Compound & Symmetry & Theory & Cell volume per atom [A^3/atom] & measured \\
\hline
AgBiW2O8 & C2/m & r2SCAN+rVV10 & 13.1 & - \\
AgAuS2 & C2/m & r2SCAN meta-GGA & 21.1 & - \\
schmitterite (UTeO5) & - & HSE06+D3 & 14.9 & volume = 15.30 Å³/atom (diffraction) \\
TiNbGa & P63/mmc & r2SCAN meta-GGA & 16.2 & - \\
Pd3Hg & I4/mmm & r2SCAN meta-GGA & 16.1 & - \\
Ti3CSb & Imma & r2SCAN meta-GGA & 15.1 & - \\
HfRhGe & P-62m & r2SCAN meta-GGA & 16.3 & - \\
LuScRh2 & Fm-3m & r2SCAN meta-GGA & 17.6 & - \\
Ag2CdGeTe2Se2 & C2 & r2SCAN meta-GGA & 29.1 & - \\
ZrIn2Ga & I4/mmm & r2SCAN meta-GGA & 20.6 & - \\
TiSi2O6 & C2 & r2SCAN meta-GGA & 14.3 & - \\
VCr11Si24 & F222 & r2SCANh & 11.5 & - \\
MgRuSn2 & Cmcm & r2SCAN meta-GGA & 19.8 & - \\
InSbO3 & R-3 & vdW-DF-cx & 17.4 & - \\
V5GeSi2 & I4/mcm & r2SCAN meta-GGA & 13.2 & - \\
GeSi2Se6 & Ibam & r2SCAN+rVV10 & 28.4 & - \\
Tm2(SO4)3 & Pbcn & HSE06 hybrid DFT & 15.8 & - \\
Sc7In24AlS48 & R3 & r2SCANh & 21.8 & - \\
orthorhombic Cu3AsS4 & - & DFT (PBEsol) & 17.7 & volume = 18.27 Å³/atom (diffraction) \\
Ga8O5(BO4)(BO3)3 & Cm & HSE06 hybrid DFT & 11.3 & - \\
Hg3BeSe4 & I-42m & r2SCAN meta-GGA & 25.7 & - \\
MnFe3O5 & Cmcm & r2SCAN+U+rVV10 & 10.1 & - \\
tetragonal TlInTe2 & I4/mcm & r2SCAN meta-GGA & 34.1 & volume = 32.28 Å³/atom (diffraction) \\
AgCuZnGeTe4 & I-4 & r2SCAN meta-GGA & 28.8 & - \\